Computed values

HISS+SOC gives BaB2SnO6 (R-3) (-1.5% biaxial strain in the (0001) plane, other dimensions held) a theoretical direct band gap of 7.328 eV. HSE12s gives Mg2PbGeN4 (Pmn2_1, #31) (in the Mg2SnGeN4 lattice) a theoretical direct band gap of 2.208 eV. QSGW gives In2GaF5 (I4mm, #107) (uniaxially strained by +2% along [110]) a theoretical direct band gap of 5.750 eV. HSE06@PBE predicts that Li2ZnSnS4 (I-42m, #121) has a theoretical direct band gap of 2.875 eV. When Li2ZnSnS4 (Pc) is measured, the band gap is 2.87 eV (powder, diffuse reflectance). LDA gives MgAgCl3 (P-31m, #162) ((11-20) biaxial strain, ε = -1.2%) a theoretical direct band gap of 3.144 eV. mTASK gives MgBiSe2Br (C2/m, #12) a theoretical direct band gap of 3.106 eV. HLE17 predicts that La2HfZrO7 (Cm, #8) (15 GPa) has a theoretical direct band gap of 3.010 eV. GLLB-SC predicts that BaCu2GeS4 (P3_121, #152) ((0001) plane strained biaxially by +1.6%, remaining dimensions unchanged) has a theoretical direct band gap of 2.244 eV. Experimentally, unstrained BaCu2GeS4 (P3121) has a band gap of 2.47 eV (powder). HSE06 gives Ba4BiAsO8 (Cmmm, #65) (in the Ba4BiSbO8 lattice) a theoretical direct band gap of 2.869 eV. HSE06 predicts that SrGaAs (P3m1) (on the lattice of SrGaSb) has a theoretical direct band gap of 1.095 eV. QSGW predicts that hexagonal boron nitride (uniaxial [1-100] strain of +1.5%, laterally clamped) has a theoretical direct band gap of 7.333 eV. In the lab, BN (hexagonal (layered), P63/mmc) shows a smallest direct gap of 6.42 eV (film, 300 K, photocurrent excitation spectroscopy). r2SCAN+D3(BJ)-ATM gives AgCdGaSe3 (Cm, #8) (in the AgCdInSe3 lattice) a theoretical direct band gap of 0.186 eV. DD-PBE0 gives Ga3AlN4 (Amm2) (+1.5% uniaxial strain along [001]) a theoretical direct band gap of 3.575 eV. In experiments on Ga3AlN4 (alloy, P63mc), the band gap is 3.95 eV (film, 106 nm, 300 K, spectroscopic ellipsometry). PBEsol predicts that MgCdSeS (P1, #1) has a theoretical direct band gap of 1.423 eV. HSE06 predicts that ZnPb2I6 (C2/m) has a theoretical direct band gap of 2.999 eV. HSE06 gives MgZn3O4 (P-4m2) (+2% biaxial strain in the (001) plane) a theoretical direct band gap of 2.884 eV. As measured, MgZn3O4 (alloy, P63mc) has a band gap of 3.83 eV (film, optical absorption). vdW-DF3-opt1 predicts that SrHfP2O8 (P-3) (remark: doubtful: this method may have relaxed the cell to another structure than the given one) has a theoretical direct band gap of 5.013 eV. DSH gives Na2SrPbBr6 (R3) (on the lattice of Na2SrPbCl6) a theoretical direct band gap of 5.741 eV. HISS predicts that InAl3P4 (Pmm2) has a theoretical direct band gap of 2.500 eV. HSE06 predicts that Ag4CuNCl2 (Immm) has a theoretical direct band gap of 2.428 eV. LDA predicts that KTaF6 (Fm-3m) has a theoretical direct band gap of 6.559 eV. HSE06 predicts that Pb3Bi2Se6 (R-3m, #166) has a theoretical direct band gap of 0.903 eV. mTASK gives Pb4ZnS5 (I4, #79) a theoretical direct band gap of 2.462 eV. HSE06+D3 gives ZrAs2O6F2 (P-3m1) (on the lattice of ZrP2O6F2) a theoretical direct band gap of 6.233 eV.